1. C6H4Br2O2Se in Pc, at 2 GPa: rVV10 (remark: without LO-TO splitting) top zone-centre optical mode 3080 cm⁻¹
2. Al3AgNi4 in P4/mmm: PET-OMat-S (machine-learned potential) (remark: without LO-TO splitting) top zone-centre optical mode 382 cm⁻¹
3. Hg3ZnSTe3 in R3m: DFT (PBEsol) (remark: without LO-TO splitting) top zone-centre optical mode 269 cm⁻¹
4. C10H8ClNO2S in P-1: rVV10 (remark: without LO-TO splitting) top zone-centre optical mode 3159 cm⁻¹
5. Fe2PtPd in Pmmm: PET-OMat-S (machine-learned potential) (remark: without LO-TO splitting) top zone-centre optical mode 255 cm⁻¹
6. BiTi2AlO6 in I4mm: PET-OMat-S (machine-learned potential) (remark: without LO-TO splitting) top zone-centre optical mode 950 cm⁻¹
7. Zn2RaP2 in P-3m1: PET-MAD-S 1.6 (machine-learned potential) (remark: without LO-TO splitting) top zone-centre optical mode 300 cm⁻¹
8. BaCuOH in P4/nmm: MACE-MPA-0 (machine-learned potential) (remark: without LO-TO splitting) top zone-centre optical mode 734 cm⁻¹
9. RhIrFe4Si2 in P-4m2: PET-OMat-S (machine-learned potential) (remark: without LO-TO splitting) top zone-centre optical mode 332 cm⁻¹
10. In3MgFe in Pm-3m: PET-OMat-S (machine-learned potential) (remark: not the ground state; without LO-TO splitting) top zone-centre optical mode 289 cm⁻¹
11. Rh2Cu2WTa in Imm2: PET-OMat-S (machine-learned potential) (remark: without LO-TO splitting) top zone-centre optical mode 386 cm⁻¹
12. hexagonal ZnS: Stillinger-Weber (force field) (remark: without LO-TO splitting) top zone-centre optical mode 473 cm⁻¹ [experiment: ZnS (F-43m): highest zone-centre phonon 277 cm⁻¹ (Raman scattering at room temperature)]
13. Al2Hg2Y in I4/mmm: DFT (PBEsol) (remark: without LO-TO splitting) top zone-centre optical mode 283 cm⁻¹
14. Mo3Ba2O8 in C2/m: PET-OMat-S (machine-learned potential) (remark: without LO-TO splitting) top zone-centre optical mode 613 cm⁻¹
15. CS2 in Cmce, under 1 GPa: HSE06+D3 (remark: without LO-TO splitting) top zone-centre optical mode 1596 cm⁻¹ [experiment: CS2 (Cmce) at ambient pressure: highest zone-centre phonon 1530 cm⁻¹ (ATR infrared)]
16. TiBa2OS3 in Immm: SevenNet-0+D3(BJ) (machine-learned potential) (remark: without LO-TO splitting) top zone-centre optical mode 326 cm⁻¹
17. C52H62Si2 in P-1: MACE-MPA-0+D3(BJ) (machine-learned potential) (remark: without LO-TO splitting) top zone-centre optical mode 3082 cm⁻¹
18. NiCoNa2O4 in C2/m: MACE-MPA-0 (machine-learned potential) (remark: without LO-TO splitting) top zone-centre optical mode 444 cm⁻¹
19. TiMo3Co8 in P3m1: PET-OMat-S (machine-learned potential) (remark: without LO-TO splitting) top zone-centre optical mode 385 cm⁻¹
20. Ta2PbBaO6 in P4/mmm: MACE-MPA-0 (machine-learned potential) (remark: without LO-TO splitting) top zone-centre optical mode 497 cm⁻¹
21. Al3WCo2 in P-4m2: MACE-MPA-0 (machine-learned potential) (remark: without LO-TO splitting) top zone-centre optical mode 337 cm⁻¹
22. Sr2Ca3Ni2 in C2/m: HSE06 hybrid DFT (remark: without LO-TO splitting) top zone-centre optical mode 185 cm⁻¹
23. Rb2Sc2Bi2S in I4/mmm: PET-OMat-S (machine-learned potential) (remark: without LO-TO splitting) top zone-centre optical mode 367 cm⁻¹
24. Co3Fe3Mn2 in R-3m: PET-OMat-S (machine-learned potential) (remark: without LO-TO splitting) top zone-centre optical mode 290 cm⁻¹
25. SrY2F8 in P4/mmm: DFT (PBEsol) (remark: without LO-TO splitting) top zone-centre optical mode 463 cm⁻¹
26. Pb4SSe2Te in P4/mmm: r2SCAN meta-GGA (remark: without LO-TO splitting) top zone-centre optical mode 179 cm⁻¹
27. Sn3HfS6Se2 in P3m1: PET-OMAD-S+D3(BJ) (machine-learned potential) (remark: without LO-TO splitting) top zone-centre optical mode 346 cm⁻¹
28. WIrCoCu in F-43m: MACE-MPA-0 (machine-learned potential) (remark: without LO-TO splitting) top zone-centre optical mode 181 cm⁻¹
29. Mg4PdCu3 in P4/mmm: DFT (PBEsol) (remark: without LO-TO splitting) top zone-centre optical mode 299 cm⁻¹
30. Rb3Cl2Br in P-3m1, with the lattice vectors of K3Cl2Br: DFT (PBEsol) (remark: without LO-TO splitting) top zone-centre optical mode 175 cm⁻¹
31. ZnHgSSe in P3m1, -1.5% biaxial strain in the (10-10) plane: r2SCAN meta-GGA (remark: without LO-TO splitting) top zone-centre optical mode 307 cm⁻¹
32. C22I14 in C2/m: rVV10 (remark: without LO-TO splitting) top zone-centre optical mode 2109 cm⁻¹